PBE gives monoclinic ordered Na₀.₅Li₀.₅IrO₂ [P2/m] (ε_biax = +1.2% in the (010) plane) a longest Ir bond length in the first coordination shell of 2.113 Å and an εzz (z normal to the (010) plane) of -0.714 %.

LDA gives rhombohedral yttrium orthoaluminate [R32] an electron effective mass of 0.49 m_e.

HSE03 gives rhombohedral ordered Hf₀.₅Zr₀.₅O₂ [R3̄m] (at 6 gigapascals) a calculated electronic band gap of 4.90 eV.

PBE gives trigonal ordered Hg₀.₅Zn₀.₅S [P3m1] a bulk modulus of 57 GPa.

PBEsol predicts that rutile PtO2 [P42/mnm] (remark: doubtful) has a mean nearest-neighbor separation of 1.974 Å.

PET-OMat-S (machine-learned potential) gives K6ZnTe4 [P63mc] a bulk modulus of 15 GPa.

PBEsol predicts that WIr [Pm-3m] has a cell volume per atom of 15.2 Å^3/atom. Experimentally, WIr (Pmma) has a volume of 14.78 Å³/atom (diffraction).

MACE-MPA-0 (machine-learned potential) predicts that rhombohedral MoMn₃Ge₄ [R3] (remark: without LO-TO splitting) has a highest-frequency Γ mode without LO–TO splitting of 241 cm^-1.

PBEsol+U predicts that CsCuF2 [R-3m] has a cell volume per atom of 16.6 Å^3/atom.

rigid-ion Morse (force field) gives monoclinic ordered Mg₀.₂₅Zn₀.₇₅O [Pm] (ε_biax = +0.75% in the (010) plane) an energy difference ΔE with respect to the unstrained lattice of 0.887 meV/atom and an average in-plane stress (tensile positive) of 1.621 GPa.

PBE gives tetragonal LiCuH₂ [P4/mmm] a length of lattice vector a of 2.706 Å, a lattice constant c of 3.987 Å, a D_calc of 4.124 g/cc, a mean nearest-neighbor separation of 1.913 Å and a shortest interatomic distance involving Cu of 1.913 Å.

PBE predicts that monoclinic Fe₃P₂O₁₀ [C2/m] (-1% uniaxial deformation along [100]) has a cell volume per atom of 11.5 Å^3/atom.

r2SCAN predicts that Hf3SnO8 [P2/m] has a mean distance between the tin site and the 6 closest atoms of 2.075 Å.

HSE06@PBE predicts that MgZnO2 [P4/mmm] (-1.5% biaxial strain in the (100) plane) has a calculated smallest direct gap of 4.304 eV. As measured, MgZnO2 (alloy, P63mc) has a band gap of 4.5 eV (film).

r2SCAN predicts that MnP-type iridium monosilicide has a cell volume per atom of 14.2 Å^3/atom. In experiments on it, the volume is 13.99 Å³/atom (diffraction).

PBEsol predicts that orthorhombic ordered Ga₀.₇₅Al₀.₂₅As [Pmm2] (ε_biax = -2% in the (100) plane) has a cell volume per atom of 22.1 Å^3/atom.

PBE predicts that monoclinic In₄BAlAs₅P [Cm] has a heat of formation of -0.11 eV/atom.

PBEsol predicts that cubic Li₂PdIn [F4̄3m] has a density of states N(E) averaged over approximately EF ± 0.2 eV of 0.366 states/eV per atom, an avg. Fermi velocity vF of 8.963 10⁵ m/s, an unscreened plasma energy averaged over polarisation directions of 7.234 eV and an orientation-averaged ρλ product of 8.914 10⁻¹⁶ Ω m².

r2SCAN gives tetragonal TiSi₂C₃ [I4̄m2] (ε_biax = -1% in the (001) plane) a cell volume per atom of 11.1 Å^3/atom.

PBE gives orthorhombic RhCu₃ [Cmme] (at 6 gigapascals) a density of states N(E) averaged over approximately EF ± 0.2 eV of 0.718 states/eV per atom.

PBEsol gives AlSb [F-43m] (+4.5% biaxial strain in the (111) plane) (remark: without LO-TO splitting) a highest-frequency Γ mode without LO–TO splitting of 302 cm^-1. Experimentally, unstrained AlSb (F-43m) has a highest zone-centre phonon of 319 cm⁻¹ (infrared reststrahlen reflectivity).

r2SCAN predicts that monoclinic TlMnO₂F₂ [C2/c] has a calculated lowest unoccupied minus highest occupied band energy on the Brillouin-zone sampling grid (can exceed the band gap, 0 if smaller than 0.1 eV) of 1.07 eV.

PBEsol predicts that rhombohedral ordered InGa₀.₅Al₀.₅O₃ [R3] has a length of lattice vector a of 5.177 Å, a lattice constant c of 14.05 Å, a D_calc of 6.451 g/cc, a mean nearest-neighbor separation of 1.964 Å, a minimum first-shell coordination distance d_min of Ga of 1.954 Å and a longest Ga bond length in the first coordination shell of 2.071 Å.

PBEsol gives rhombohedral La₄Zr₃O₁₂ [R3̄] (remark: without LO-TO splitting) a highest-frequency Γ mode without LO–TO splitting of 735 cm^-1.

PBE predicts that W2VCrN4 [Pmm2] (+2% uniaxial strain along [100]) has a cell volume per atom of 9.5 Å^3/atom.

PBEsol gives tetragonal ordered Zn₂Sn₀.₅Si₀.₅O₄ [I4̄] a bulk modulus of 116 GPa.

r2SCAN predicts that orthorhombic Ta₄W₄SiCN₄ [C222] (same cell size and shape as Ta₄Nb₄SiCN₄) has a calculated electronic band gap of 0.00 eV.

HSE06 gives cubic perovskite strontium manganite (remark: not the ground state) a maximum spin magnetic moment on a single atom of 2.761 Bohr magnetons. Measurements on it find an ordered moment of 2.6 μB (cubic, for Mn, 77 K).

PBE predicts that monoclinic TiTaRu₂Si₄ [P2/m] has a mean distance between the ruthenium site and the 6 closest atoms of 2.493 Å.

PBEsol predicts that trigonal Cu₂ZnSnO₄ [P3̄m1] (ε_biax = -1.6% in the (0001) plane) (remark: doubtful) has a density of states N(E) averaged over approximately EF ± 0.2 eV of 0.445 states/eV per atom and an energy difference ΔE with respect to the unstrained lattice of 3.207 meV/atom.

SevenNet-l3i5 (machine-learned potential) gives W6FeNi [Pm-3] a vL (polycrystal) of 4.552 km s⁻¹, a polycrystalline shear wave velocity of 2.288 km s⁻¹ and an elastic Debye temperature θD of 308.8 K.

PBE predicts that rhombohedral ordered In₀.₅GaAl₀.₅O₃ [R3] (-1.5% uniaxial deformation along [11̄00]) has a cell volume per atom of 10.4 Å^3/atom.